trigonal S1 Se1 Sn1 (P3m1); DFT (LDA); calculated band gap 0.42 eV [experiment: S1 Se1 Sn1 (alloy, P-3m1): band gap = 1.59 eV (nanostructure, diffuse reflectance)]
ScBN2 (C2/m), +1% uniaxial strain along [100]; DFT-PBEsol; density of states within about 0.2 eV of the Fermi level 0.138 states/eV per atom; energy relative to the unstrained cell 1.032 meV/atom; uniaxial stress, positive in tension 3.549 GPa